Simulation summary

hexagonal Ni1 Ru3 [No. 194] (at 8 gigapascals) was studied in MACE-MPA-0 (machine-learned potential), where its volume equals 12.8 Å³/atom.

tetragonal C1 F1 N1 [No. 107] was studied in AFQMC, where its cohesive energy equals 4.477 eV/atom.

rhombohedral C1 S14 [No. 166] (at 6 gigapascals) was studied in rVV10, where its mean electron effective mass equals 0.53 m_e.

monoclinic Al5 Ga1 P4 Sb2 [No. 8] (same cell size and shape as GaAl<sub>5</sub>P<sub>4</sub>As<sub>2</sub>) was studied in DFT-r2SCAN, where its hole mass (harmonic mean over directions) equals 0.339 m_e.

Within DFT-HSE06, ZnSbP [R3m] is found to have a theoretical band gap of 0.00 eV.

cubic Al1 Cd7 [No. 225] was studied in mBEEF (remark: doubtful), where its density of states within about 0.2 eV of the Fermi level equals 0.325 states/eV per atom.

WMo2SiN2 [P4mm] was studied in DFT-r2SCAN (remark: doubtful), where its mean distance from the W site to its first shell of neighbours equals 2.135 Å.

orthorhombic C1 O2 [No. 60] (at 1.5 gigapascals) was studied in HSE06+BSE, where its binding energy of the lowest direct exciton equals 4.183 eV and its refractive index at 589 nm with excitons equals 1.555. In experiments on C1 O2 (cubic) at ambient pressure, the refractive index is 1.4 (at 589 nm, solid C1 O2).

Heusler MnCo<sub>2</sub>Ge (biaxially strained by -1.6% in the (001) plane) was studied in TASK, where its net magnetic moment equals 1.29 μB/atom. Measurements on unstrained MnCo2Ge (Fm-3m) find a saturation moment per atom of 1.278 μB (saturation magnetisation).

hexagonal Ta4 Ti3 [No. 191] was studied in DFT-PBEsol, where its theoretical band gap equals 0.00 eV.

Within G0W0+BSE, NaC [Immm] is found to have a binding energy of the lowest direct exciton of 1.564 eV, an energy of the lowest bright exciton of 5.678 eV and a refractive index at 589 nm with excitons of 1.682.

monoclinic Mg2 Pb1 Se1 Te4 Zn2 [No. 8] (same cell size and shape as HgMg<sub>2</sub>Zn<sub>2</sub>SeTe<sub>4</sub>) was studied in DFT-PBEsol, where its mean electron effective mass equals 0.23 m_e.

tetragonal Al2 Co1 Ir2 Mn1 Zr2 [No. 115] was studied in PBEsol+SOC, where its net magnetic moment equals 0.00 μB/atom.

hexagonal Al4 C4 Si1 [No. 186] (biaxially strained by -2% in the (0001) plane) was studied in DFT-HSE06, where its theoretical band gap equals 1.90 eV. When unstrained Al4 C4 Si1 (hexagonal, P63mc) is measured, the band gap is 2.4 eV (single crystal, UV-Vis-NIR transmittance).

tetragonal Cu1 Rh8 [No. 139] was studied in GFN1-xTB (tight binding), where its lowest optical phonon at the zone centre (negative if imaginary) equals 95.57 cm⁻¹.

Within PET-MAD-S 1.6 (machine-learned potential), tetragonal Fe3 Pd4 Ru1 Sc8 [No. 139] (at 3 gigapascals) is found to have a volume of 16.0 Å³/atom.

trigonal F6 In1 Tl1 [No. 143] was studied in DFT-PBEsol, where its volume equals 15.3 Å³/atom.

NbAg2 [P6/mmm] was studied in DFT-HSE06, where its volume equals 17.1 Å³/atom.

Within SevenNet-l3i5 (machine-learned potential), hexagonal Ge1 Ni1 V1 [No. 187] is found to have a shear modulus (Hill average) of 53.29 GPa, a Young's modulus (Hill average) of 147.6 GPa, an energy relative to the Pnma structure of 86.90 meV/atom, a Poisson's ratio (Hill average) of 0.385, a longitudinal speed of sound in a polycrystal of 6.036 km/s and a transverse speed of sound in a polycrystal of 2.609 km/s.

cubic Cl6 Cs2 Na1 Ti1 [No. 225] (at 6 gigapascals) was studied in DFT-r2SCAN, where its spin polarisation near the Fermi level equals 100 % and its largest spin moment on one atom equals 0.849 μB.

Within DFT-r2SCAN, orthorhombic Ag1 Fe2 Sb1 Te4 [No. 39] (biaxially strained by -1.2% in the (001) plane) (remark: doubtful: it relaxed to a cell whose proportions differ from the given one's by over 8%) is found to have a largest spin moment on one atom of 3.276 μB, an energy relative to the unstrained cell of 0.698 meV/atom and a mean in-plane stress, positive in tension of -0.357 GPa.

Within DFT-r2SCAN, B8 MgTe (under uniaxial strain of -1% in the [1-100] direction) is found to have a volume of 26.1 Å³/atom. When unstrained MgTe (P63mc) is measured, the volume is 33.00 Å³/atom (diffraction).

orthorhombic Al5 Pd3 Ru3 Sn1 [No. 35] was studied in DFT (LDA), where its theoretical band gap equals 0.00 eV.

monoclinic As2 Ca1 Ge1 O8 [No. 12] was studied in DFT-PBEsol, where its mean electron effective mass equals 0.44 m_e.

Within DFT-r2SCAN, trigonal Ca1 H6 Mg1 Sr1 [No. 156] is found to have a theoretical smallest direct gap of 3.603 eV.

tetragonal Ba2 Cu1 Pt3 Sn4 [No. 115] (under uniaxial strain of +4.5% in the [001] direction) was studied in r2SCAN+SOC, where its density of states within about 0.2 eV of the Fermi level equals 0.492 states/eV per atom.

Within DFT-HSE06, tetragonal Co1 Pd2 Zn1 [No. 99] is found to have a net magnetic moment of 0.61 μB/atom.

Within SevenNet-l3i5 (machine-learned potential), hexagonal Ce1 Mg1 Zn1 [No. 194] (remark: without LO-TO splitting) is found to have a highest zone-center phonon frequency of 198 cm-1.

Si5GeSn4 [R3m] (-0.5% biaxial strain in the (10-10) plane) was studied in DFT-PBEsol, where its density of states within about 0.2 eV of the Fermi level equals 0.028 states/eV per atom, its energy relative to the unstrained cell equals 0.583 meV/atom and its mean in-plane stress, positive in tension equals -0.674 GPa.

rhombohedral La4 Sn3 [No. 148] (same cell size and shape as La<sub>4</sub>Zn<sub>3</sub>) was studied in DFT-r2SCAN, where its bulk modulus equals 85 GPa.

Within DFT-r2SCAN, trigonal Ba1 Ca2 Cu1 O8 Si1 Sn1 [No. 143] is found to have a formation energy of -2.47 eV/atom.

Within PET-OMat-S (machine-learned potential), orthorhombic Al1 Li2 Mn1 O4 [No. 31] is found to have a bulk modulus of 81 GPa.